First-principles data

Within rev-vdW-DF2, an isolated sheet of ordered GeSe₀.₅Te₀.₅ (under an in-plane biaxial strain of +1.5%) is found to have an ionization potential of 4.69 eV.
Within PET-OMat-S (machine-learned potential), Ca₃Y₃Sn₂ (space group Pmmm, no. 47) is found to have a bulk modulus of 37 GPa.
As measured, SiC (P63mc) has a volume of 10.34 Å³/atom (diffraction). 2H-SiC was studied in DFT (LDA), where its volume equals 10.1 Å³/atom.
Within DFT-r2SCAN, an isolated sheet of W₃MoS₇Te (under an in-plane biaxial strain of -2.4%) (remark: doubtful) is found to have an ionization potential of 5.32 eV.
MoCoSi (space group F4̄3m, no. 216) ((001) in-plane biaxial strain of -1%) was studied in DFT-PBEsol, where its volume equals 13.7 Å³/atom.
Within DFT-PBE, Al₇P₂As₅ (space group R3m, no. 160) ((0001) in-plane biaxial strain of +1%) is found to have a hole mass (harmonic mean over directions) of 0.262 m_e.
Hf₃Si₃P₈ (space group C2, no. 5) was studied in DFT-PBEsol, where its volume equals 19.3 Å³/atom.
When PbTiO3 (P4mm) is measured, the volume is 12.63 Å³/atom (diffraction). Within SCAN, tetragonal PbTiO₃ is found to have a volume of 12.6 Å³/atom.
VNbO₄ (space group Cmmm, no. 65) ((010) in-plane biaxial strain of +1%) was studied in DFT-PBEsol, where its volume equals 10.9 Å³/atom.
In3Ga2AlAs6 (space group P-4m2) was studied in PET-OMAD-S+D3(BJ) (machine-learned potential), where its lowest optical phonon at the zone centre (negative if imaginary) equals 39.17 cm⁻¹.
alpha-GeSe (uniaxial [001] strain of -1.5%) was studied in DFT (LDA) (remark: doubtful: the gap is so narrow that the bands may be inverted), where its electron effective mass equals 0.18 m_e.
monoclinic Cu2GeS3 (space group Cc) was studied in CHGNet 0.3.0 (machine-learned potential), where its volume equals 18.8 Å³/atom.
Within r²SCAN+D3(BJ), BiAlSb2Te6 (space group R3m) (+1.6% biaxial strain in the (0001) plane) is found to have a volume of 32.3 Å³/atom.
Within MACE-MPA-0 (machine-learned potential), Fe₃Ga₃N₄Cl₄ (space group Imm2, no. 44) ((001) in-plane biaxial strain of +2.4%) is found to have an energy relative to the unstrained cell of 6.249 meV/atom and a mean in-plane stress, positive in tension of 2.556 GPa.
Within DFT-PBE, Zn₂In₂O₅ (space group P6₃/mmc, no. 194) is found to have a formation energy of -1.44 eV/atom.
SmNi2SiC (space group Cmcm) was studied in DFT-PBE, where its volume equals 13.8 Å³/atom.
PbZnTe₂ (space group P4̄m2, no. 115) was studied in PBE+D3(BJ), where its volume equals 36.9 Å³/atom.
In the lab, TiO2 (Pbca) shows a volume of 10.72 Å³/atom (diffraction). brookite TiO₂ was studied in GFN1-xTB (tight binding), where its volume equals 9.6 Å³/atom.
Within WC, NaCl-type ErAs (remark: not the ground state) is found to have a largest spin moment on one atom of 2.633 μB.
Measurements on unstrained GaN (wurtzite, P63mc) find an electronic permittivity of 5.35 (high-frequency) and a refractive index of 2.35 (at 1000 nm). Within DFT-PBEsol, wurtzite GaN (space group P63mc) (-1% biaxial strain in the (0001) plane) is found to have a lowest optical phonon at the zone centre (negative if imaginary) of 135.4 cm⁻¹, a mean electronic relative permittivity of 5.778 and a long-wavelength refractive index (mean over directions) of 2.404.
Experimentally, SrCl2 (Fm-3m) has a band gap of 7.5 eV. Within DFT-PBE, SrCl2 (space group Pnnm) is found to have a computed band gap of 5.42 eV.
Within PBE+D3(BJ), ordered In₀.₂₅Al₀.₇₅N (space group Cm, no. 8) (uniaxial [001] strain of -0.5%) is found to have a computed band gap of 2.30 eV.
Within DFT-PBEsol, InAu₂Sb₃ (space group Imm2, no. 44) is found to have a density of states within about 0.2 eV of the Fermi level of 0.437 states/eV per atom.
Experimentally, unstrained AgGaSe2 (I-42d) has a band gap of 1.8 eV (powder, optical band gap). chalcopyrite AgGaSe₂ (uniaxial [100] strain of -0.8%) was studied in DFT-PBEsol, where its computed band gap equals 0.20 eV.
cubic SrSnO3 (space group Pm-3m) (+2% uniaxial strain along [001], other dimensions held) was studied in DFT-PBE, where its mean electronic relative permittivity equals 4.582, its long-wavelength refractive index (mean over directions) equals 2.140 and its lowest optical phonon at the zone centre (negative if imaginary) equals -25.34 cm⁻¹.
Cs₂LiScCl₆ (space group R3̄m, no. 166) was studied in DFT (LDA), where its formation energy equals -2.31 eV/atom.
Pb5GeSi2 (space group Cm) was studied in DFT-PBEsol, where its computed band gap equals 0.00 eV.
L12 Ni₃Si ((001) in-plane biaxial strain of -1%) was studied in AM05 (remark: without LO-TO splitting), where its highest zone-center phonon equals 352 cm-1.
La₂Pt₃Pd₃ (space group P4̄m2, no. 115) was studied in PET-OMAD-S (machine-learned potential) (remark: without LO-TO splitting), where its highest zone-center phonon equals 201 cm-1.
ZrF (space group R3̄m, no. 166) was studied in optB88-vdW, where its mean Fermi velocity equals 2.405 10⁵ m/s.
RuNiAl₄ (space group I4/mmm, no. 139) ((001) in-plane biaxial strain of -0.5%) was studied in DFT-PBE, where its density of states within about 0.2 eV of the Fermi level equals 0.449 states/eV per atom.
Sc₂CoSiN₄ (space group P6̄m2, no. 187) was studied in DFT-PBEsol, where its magnetic moment equals 0.15 μB/atom.